[r2SCAN] Rh2CoSn in I4/mmm: magnetic moment = 0.7 μB/atom [measured: saturation moment per atom 0.61 μB]
[r²SCAN+rVV10] SbI in C2/m: magnetic moment = 0.0 μB/atom
[r²SCAN+U] LiVF₃ in R3c, #161: magnetic moment = 0.6 μB/atom
[r2SCAN] KLaTe₂ in R-3m, #166: magnetic moment = 0.0 μB/atom
[r2SCAN] Zr₄BN₃ in P6₃/mmc, #194: magnetic moment = 0.0 μB/atom
[r2SCAN] YIn2Pb in P4/mmm: magnetic moment = 0.0 μB/atom
[r2SCAN] Sc₂SnO₂ in I4/mmm, #139: magnetic moment = 0.0 μB/atom
[r²SCANh] PbUO₂(SeO₃)₂ in Pmc2₁, #26: magnetic moment = 0.0 μB/atom
[r2SCAN] Rb2TeBr6 in I4/m: magnetic moment = 0.0 μB/atom
[r2SCAN] Cs2AgAlF6 in Fm-3m: magnetic moment = 0.0 μB/atom
[r2SCAN] Tl₂HgSnS₄ in I-42m, #121: magnetic moment = 0.0 μB/atom
[r2SCAN] La₂Ni₄GeP₃ in P4mm, #99: magnetic moment = 0.0 μB/atom
[r2SCAN] perovskite lutetium chromite: magnetic moment = 0.0 μB/atom
[r2SCAN] magnesium fluoride in Pbcn, #60: magnetic moment = 0.0 μB/atom
[r2SCAN] Be₂Sn₂As₃P in C2, #5: magnetic moment = 0.0 μB/atom
[rev-vdW-DF2] Sr2Bi2S5 in Pnma: magnetic moment = 0.0 μB/atom
[r2SCAN] pyrochlore Tb₂Zr₂O₇ (remark: 4f moments left out): magnetic moment = 0.0 μB/atom
[r²SCANh] Li₄Fe₃GaO₈ in R-3m, #166: magnetic moment = 0.9 μB/atom
[vdW-DF-cx] Al₂As₂Te₅ in P-3m1, #164: magnetic moment = 0.0 μB/atom
[r2SCAN] Th3MgC in Pm-3m: magnetic moment = 0.0 μB/atom
[HSE06+D3] CrO(PO₄) in P4/n, #85 (remark: the magnetic order is undecided): magnetic moment = 0.1 μB/atom
[r2SCAN] TaFePd6 in P4/mmm: magnetic moment = 0.5 μB/atom
[r2SCAN] Sr₅Si₂N₆ in C2/c, #15: magnetic moment = 0.0 μB/atom
[r2SCAN] Sr2BeN2 in I4/mmm: magnetic moment = 0.0 μB/atom
[HSE06] Mg₆TiO₈ in Fm-3m, #225: magnetic moment = 0.0 μB/atom
[HSE06] Cr₂O(PO₄) in C2/c, #15: magnetic moment = 0.0 μB/atom
[r2SCAN] Ti₃Se₄ in P6₃/m, #176: magnetic moment = 0.0 μB/atom
[HSE06] half-Heusler TiPdSn: magnetic moment = 0.0 μB/atom
[HSE06] MgZn₃Se₄ in I-42m, #121: magnetic moment = 0.0 μB/atom
[HSE06] CrVMoO₇ in P-1, #2: magnetic moment = 0.0 μB/atom
[r2SCAN] YZrN₂ in R-3m, #166: magnetic moment = 0.0 μB/atom
[r²SCAN+rVV10] GaAsSe in Pnma, #62: magnetic moment = 0.0 μB/atom